Calculated properties

## ZrTiNb intermetallic (P-6m2)
r²SCAN results
volume: 19 Å³ per atom

## PtSn4 intermetallic (Ccce), (001)-oriented surface, 6.4 Å thin film
PBEsol results
surface energy: 0.8 J m⁻²

## hcp Cu(10-11) surface, 7.9 Å thin film
PBE results
density of states N(E) averaged over approximately EF ± 0.2 eV: 0.341 states/eV per atom

## xenotime YPO4 (I41/amd)
PBEsol results
formation energy per atom: -3.1 eV/atom

## tungsten aluminum nitride (W2AlN) (P63/mmc), (10-10)-oriented surface, 7.4 Å thin film
PBEsol results
density of states N(E) averaged over approximately EF ± 0.2 eV: 0.612 states/eV per atom

## Al2PBr, nanosheet
SevenNet-l3i5 (machine-learned potential) results
formation energy per atom: -0.4 eV/atom

## ScB2N3(110) surface (C2/m), 7.6 Å thin film
PBEsol results
ionization energy: 5.0 eV

## vanadium niobium nitride (V2NbN3) (P-6m2), neutral niobium vacancy, calculated in a cell of 24 atoms
PBE results
avg. 1NN radial relaxation around the defect (+ outward, − inward): 0.059 Å
maximum host-atom displacement Δr_max: 0.102 Å

## 3R-MoS2 (R3m)
rSCAN results
mh* (harmonic average over directions): 0.718 m0
experimental value: MoS2 (2H, P63/mmc): hole mass = 0.8 m_e (in the basal plane, 20 K, ARPES)

## WMo2Ni2 intermetallic (C2/m)
PBE results
volume: 14 Å³ per atom

## AuCd-type MoIr(110) surface, 10.6 Å thin film
PBEsol results
density of states N(E) averaged over approximately EF ± 0.2 eV: 0.888 states/eV per atom

## vanadium molybdenum oxide (V3MoO6) (R3)
PBE results
remark: doubtful
density of states N(E) averaged over approximately EF ± 0.4 eV: 0.417 states/eV per atom
degree of spin polarisation around EF: 32.56 %
maximum local spin moment: 1.275 μB